At the PBE+D3(BJ) level, the (110) surface of zinc-blende GaP (F-43m, #216) (11.6-Å-thick slab) (remark: doubtful: it includes the strain energy of another functional's geometry) shows a surface energy γ of 1.07 J m⁻². In experiments on the (110) surface of GaP (F-43m), the surface energy is 1.5 J/m² (single crystal, (110) face, indentation bend fracture). At the PBE level, the (100) surface of tetragonal ZrOS (9.0-Å-thick slab) shows an ionization potential of 5.94 eV. According to LDA, LuScTa2O8 (Cm) (remark: doubtful: it includes the strain energy of another functional's geometry) has an energy of mixing ΔE_mix (reference states: LuTaO4 and ScTaO4, both in space group C2/m) of 8.607 meV/atom. At the PBEsol level, InAlO3 (R32, #155) shows an effective mass of electrons of 0.26 m_e. According to PBEsol, ordered PbS0.5Se0.5 (P4/mmm, #123) (remark: doubtful: the gap is so narrow that the bands may be crossed or inverted) has a calculated minimum direct band gap of 0.076 eV. Measurements on PbS0.5Se0.5 (alloy, Fm-3m) find a band gap of 0.33 eV (300 K). At the PBE+D3(BJ) level, a sheet of ordered In0.5Ga0.5Se (R3m, #160) (number of layers: 4) shows a cleavage energy of 0.32 J m⁻². According to r2SCAN, the (11-20) surface of O3-type NaCrS2 (R-3m, #166) (8.8-Å-thick slab) has a magnetic moment per atom of 0.75 μ_B/atom. At the MACE-MPA-0 (machine-learned potential) level, a neutral Li-site vacancy (V_{Li}) (site 2 of 2) in Li3Sb (Pm-3m, #221) (lithium-rich, 32 atoms/cell) shows a formation energy of 0.94 eV. At the HSE06@PBE level, the (110) surface of InAlSb2 (I-42d) (6.7 Å film) shows a calculated bandgap of 0.58 eV. According to TPSS, Zr4TiCN4 (Immm, #71) (remark: doubtful: it includes the strain energy of another functional's geometry) has a formation energy from the elements of -1.67 eV/atom. According to PBEsol, a substitutional Ga impurity at the Cd site (Ga_{Cd}) (site 2 of 4) in ordered CdS0.25Se0.75 (R3m, #160) (substitution level 1/16) has an a-axis lattice constant of 4.259 angstrom, a lattice parameter c of 41.65 angstrom, an avg. dopant–NN distance (4 neighbors) of 2.438 angstrom and a relative change in mean atomic volume of -0.328 %. According to PBE, the (11-20) surface of ordered Zn0.5Hg0.5Te (R3m, #160) (4.5-Å-thick slab) has an ionization potential of 5.27 eV. According to PBE, the (11-20) surface of MgPbSSe (R3m, #160) (6.1-Å-thick slab) has a calculated minimum direct band gap of 0.845 eV. According to PBE+D3(BJ), W3MoS6Se2 (Cm, #8) has an effective mass of electrons of 0.56 m_e. According to PBEsol, the (11-20) surface of SnGe2SeTe2 (P3m1, #156) (8.4-Å-thick slab) (remark: doubtful: it includes the strain energy of another functional's geometry) has a surface energy γ of 0.36 J m⁻². At the r2SCAN+rVV10 level, a neutral Mn-site vacancy (V_{Mn}) in MnO (R-3m, #166) (manganese-rich, 28 atoms/cell) shows a formation energy of 1.93 eV. According to LDA, the (001) surface of PbI2 (P4_2/mnm, #136) (4.7-Å-thick slab) (remark: doubtful: it includes the strain energy of another functional's geometry) has a surface energy γ of 0.20 J m⁻². According to RPBE, In substituting for Sn in SnSi3C2Ge2 (P3m1) (1 in 4) (remark: doubtful: it includes the strain energy of another functional's geometry) has an energy of substitution of -0.28 eV. According to r2SCAN, Bi4Se4I3Br (Pm, #6) has a formation energy from the elements of -0.59 eV/atom. According to PBE0@PBE, a (110) film of Cd2As2O7 (about 11 Å thick, with S for the outermost O) has an electron affinity χ of 4.17 eV. At the PBE+D3(BJ) level, the (11-20) surface of In3P2As (P3m1, #156) (8.5-Å-thick slab) shows an electron affinity χ of 3.70 eV. At the PBE level, Na2K2H3Cl (I4/mmm, #139) shows a hole conductivity effective mass (directional harmonic mean) of 1.162 m_e. At the LDA level, the (001) surface of Hf3CN2 (Immm, #71) (4.8-Å-thick slab) shows a density of states within about 0.2 eV of the Fermi energy of 0.472 states/eV per atom. At the EAM (force field) level, TiW6 (Fmmm, #69) shows a V/N of 16.1 A^3/atom. According to MS2, FeB-type HfSi (remark: doubtful: it includes the strain energy of another functional's geometry) has a formation energy from the elements of -0.74 eV/atom. In the lab, HfSi (Pnma) shows a formation enthalpy of -142 kJ/mol (298 K). According to PBE, a substitutional Nb impurity at the Zr site (Nb_{Zr}) (site 1 of 2) in ordered Hf0.25Zr0.75O2 (P-4m2, #115) (substitution level 1/12) has a total magnetization of the cell of 1 μB. At the rSCAN level, Al substituting for Ge in α-quartz GeO2 (P3221) (16.7% Al) shows a total magnetization of the cell of 1 μB and a largest on-site spin moment of 0.195 μB. According to PBEsol, the (100) surface of alpha-Co2Si (9.6-Å-thick slab) has a work function φ of 4.47 eV. According to r2SCAN, In4Ga3P6As (Cm) has an a-axis lattice constant of 17.73 angstrom, a unit-cell parameter b of 4.052 angstrom and a lattice parameter c of 9.945 angstrom. According to PET-OMat-S (machine-learned potential), a neutral As-site vacancy (V_{As}) (site 4 of 6) in ordered Ga0.5Al0.5As (P3m1, #156) (48 atoms per supercell, pure elements as reference) has a formation energy of 3.51 eV. According to AM05, a neutral Si-site vacancy (V_{Si}) (site 1 of 3) in Lu2Si4TaNbO16 (P-4m2, #115) (24 atoms/cell) has a total magnetization of the cell of 2 μB and a largest on-site spin moment of 0.587 μB. According to SCAN, a (001) film of MoPt2 (slab thickness of about 12 Å) has a density of states within about 0.2 eV of the Fermi energy of 0.772 states/eV per atom.